Computed values

Formula  Space group  System  Theory  Remark  Computed band gap [eV]  lab value
MgCd2Te3  P3m1  -  DFT-HSE06  -  1.9  -
AuSnSb2  Cmmm  at 1 GPa  rev-vdW-DF2  -  0.0  -
K2PtAs2  Cmcm  lattice fixed to that of K2PtP2  B1WC  -  1.2  -
ordered CaGa0.5Al0.5  R3m  lattice fixed to that of Ba2GaAl  r2SCAN+D3(BJ)  -  0.0  -
CoBi2O6  P-31m  [0001] axis strained by +2.4%, remaining dimensions unchanged  DFT-HSE06  doubtful  1.1  -
α-silicon nitride  P31c  shear strain of +2.25% between the [0001] and [11-20] directions  DFT-HSE06  -  6.1  unstrained Si3N4 (P31c): optical gap = 5.6 eV (powder, diffuse reflectance edge)
ordered Ba0.5Ca0.5  Fd-3m  lattice fixed to that of BaSr  DFT-HSE06  -  0.0  -
scandium aluminate  R3c  -  DFT-HSE06  -  6.6  -